Simulation summary

triclinic Li4Hf2O5 (P1); r2SCAN; density: 6.35 g/cm³; cohesive energy: 5.65 eV/atom
tetragonal Hf(CN2)2(101) surface (P42/mnm); r2SCAN; surface energy: 0.37 J/m2
tetragonal Ni2B(321) surface (I4/mcm), spin polarization neglected; r2SCAN; surface energy: 2.55 J/m2
Pt3B (P63/mcm); r2SCAN; density: 18.22 g/cm³; cohesive energy: 6.03 eV/atom; states at Fermi level: 0.331 per eV per atom
monoclinic LiCuO2 (P21/c); r2SCAN+U; mean surface energy of the equilibrium shape: 0.98 J/m²; share of the equilibrium shape on its main form of face: 36 %; flatness of the equilibrium shape: 1.7; elongation of the equilibrium shape: 1.22; formation energy of a 5 nm particle: -1.155 eV per atom
orthorhombic BiInTe (Pnma); HSE06; computed band gap: 0.96 eV
monoclinic BiOsSe(10-1) surface (P21/c); r2SCAN; surface energy: 1.13 J/m2
WNiBe (Imma); r2SCAN; bulk modulus: 261 GPa
Cr18Si5O33(CH3)5(BO3) (R3), (0001) surface; r2SCAN+U+rVV10; surface energy: 0.05 J/m2
CaY15NiIn15O48 (P1); HSE06; volume: 12.7 Å³/atom
tetragonal Ga2PBr3 (I-42d); r2SCAN; density: 4.05 g/cm³; energy above competing phases: 27 meV/atom; cohesive energy: 2.95 eV/atom
trigonal MoSe2 (P31m); r2SCAN+rVV10; formation energy: -0.60 eV/atom; vs expt.: MoSe2 (P63/mmc): formation enthalpy -234.2 kJ/mol (powder, 298.15 K, fluorine-combustion calorimetry)
monoclinic Cu2PdO4 (C2/m); r2SCAN; bulk modulus: 104 GPa
monoclinic Cs2CuAlCl5F (P21/m); r2SCAN; depth of the self-trapped hole's level: 2.58 eV; hole self-trapping energy: 1.24 eV
rhombohedral W9C4 (R32); r2SCAN; bulk modulus: 352 GPa
triclinic Na5Ir4O12(001) surface (P-1), slab: large; RPBE (remark: relaxed again to a volume 9% larger than its try's); adsorption energy of O by RPBE: 3.17 eV; adsorption energy of OOH by RPBE: 4.49 eV; adsorption energy of O less that of OOH by RPBE: -1.33 eV